Computed values

rhombohedral LaGaO₃ in R3̄c, rhombohedral, [0001]–[11̄00] shear strain: +1.8% by DFT-r2SCAN => computed Eg (direct) 4.510 eV [experimental value: unstrained LaGaO3 (Pnma): band gap 4.4 eV]
ZrTiPd₂Si₂ in R3m, rhombohedral, (112̄0)-plane biaxial strain: +1.6% by DFT-r2SCAN (remark: doubtful) => electron effective mass m* 1.05 m₀
Y₂Si₂O₇ in Fd3̄m, cubic, +1% strain applied along the [110] axis by DFT-r2SCAN (remark: doubtful) => electron effective mass m* 1.37 m₀
MnGeO₂ in Cmc2₁, orthorhombic by DFT-HSE06 => computed Eg (direct) 2.872 eV, largest local spin magnetic moment μ_spin 4.473 μ_B
Pb₃HgTe₄ in P4/mmm, tetragonal, at 2 gigapascals by rMS-RPBEl => reflectivity R(λ = 589 nm) 65.50 %, n(193 nm) 1.467, imaginary part of the refractive index at 193 nm 1.612
Fe₄Pt₃Ni in C2/m, monoclinic by PET-OMat-S (machine-learned potential) => bulk modulus B0 174 GPa
ordered GaTe₀.₅Se₀.₅ in P3m1, trigonal by PET-OMat-S+D3(BJ) (machine-learned potential) (remark: without LO-TO splitting) => highest Γ-point phonon frequency 285 cm-1
hcp Mg in P63/mmc by PET-OMat-S (machine-learned potential) (remark: without LO-TO splitting) => highest Γ-point phonon frequency 245 cm-1 [experimental value: highest zone-centre phonon 7.23 THz (hcp, 290 K, Γ3+ mode, from force-constant fit to measured phonon data)]
Ru₁₃Sn₃ in Pm3̄m, cubic by OFR2 => average DOS within approximately ±0.4 eV of the Fermi level 1.278 states/eV per atom, electron spin polarization in an energy window around EF 4.34 %, largest local spin magnetic moment μ_spin 1.706 μ_B
TlVS₂O₈ in C2/m, monoclinic by DFT-r2SCAN => crystal density 4.282 g/cm3, ⟨dNN⟩ 1.637 Å, unit cell dimension a 8.255 Å, b-axis lattice constant 5.167 Å, unit-cell parameter c 8.164 Å, angle between the a and c axes of the conventional cell 94.76 deg
HfCoGe in Pnma, +1.2% biaxial strain in the (001) plane by MACE-MPA-0 (machine-learned potential) => volume 16 Å³/atom
Zn2Cd2SSe3 in P-421m by DFT-PBEsol => median optical excitation energy 5.072 eV, hole conductivity effective mass (directional harmonic mean) 0.209 m₀
NaCuS in Cmcm, orthorhombic by DFT-r2SCAN => hole conductivity effective mass (directional harmonic mean) 0.296 m₀
ZrFeOs2B2 in Cmmm, spins up-up-down by DFT-HSE06 => average DOS within approximately ±0.4 eV of the Fermi level 0.302 states/eV per atom, electron spin polarization in an energy window around EF 1.38 %, largest local spin magnetic moment μ_spin 2.369 μ_B
PuPt in R3̄m, rhombohedral by LDA (VWN) (remark: not the ground state; doubtful: it includes the strain energy of another functional's geometry) => total energy with respect to the Cmcm structure 294.5 meV/atom
Fe₂PtAl₃ in P4/mmm, tetragonal by vdW-DF2 => total magnetic moment per atom 0.0 μB/atom